Computed values

crystal; space group; case; experiment; method; remark; result
Zr₃Po₃I₂Cl₁₂; P2, no. 3; -; -; rev-vdW-DF2; -; total magnetic moment per atom 0.00 μ_B/atom
Be₂Cu₂PdCa; Imma, no. 74; spin-unpolarized; -; r²SCAN; -; "ρ 5.84 g/cm³; E_coh per atom 3.88 eV/atom; Fermi-level density of states 0.356 per eV per atom"
MgS; P3m1, no. 156; -; -; r²SCAN; -; calculated VBM–CBM gap 3.80 eV
NaTlAl2Se4; I422; -; -; r2SCAN+rVV10; -; formation enthalpy -1.03 eV/atom
Be₂Na₂O₃; C2/m, no. 12; -; -; r²SCAN; -; formation enthalpy -2.32 eV/atom
PtPdAs₄; P2₁/c, no. 14; -; -; r2SCAN+rVV10; -; formation enthalpy -0.48 eV/atom
Yb2ReOs3; P63/mmc; -; -; GGA-PBEsol; -; "ρ 17.70 g/cm³; Fermi-level density of states 1.50 per eV per atom"
Hg₄Rh; Im-3m, no. 229; -; -; GGA-PBEsol; -; "electron-phonon-coupling-weighted log-average phonon energy 6.4 meV; clean-limit London penetration depth 68 nm; superconducting coherence length in the clean limit 249 nm; Fermi-surface variation of the superconducting energy gap Δ 18 %; λ⟨ω²⟩ 52 meV²"
alpha-ZrNCl; -; -; ZrNCl (R-3m): band gap = 3.0 eV; r2SCAN+D4; -; calculated VBM–CBM gap 2.24 eV
LiCl₃·2H₂O; P2/m, no. 10; -; -; r2SCAN+rVV10; without LO-TO splitting; maximum zone-center phonon frequency (no LO-TO splitting) 3698 cm-1
eta-carbide Mn₃Mo₃C; -; -; -; r²SCAN; -; "maximum magnetic moment on an individual atom 3.09 Bohr magnetons; saturation magnetisation μ_0M_s 0.37 T; absolute value of the spin polarization at EF 14 %"
InTeI; P6₃mc, no. 186; -; InTeI (monoclinic, P21/c): density = 5.07 g/cm³ (experimental density, not X-ray); r2SCAN+rVV10; -; "ρ 5.15 g/cm³; formation energy ΔEcp relative to the most competing phases 24 meV per atom; E_coh per atom 2.71 eV/atom"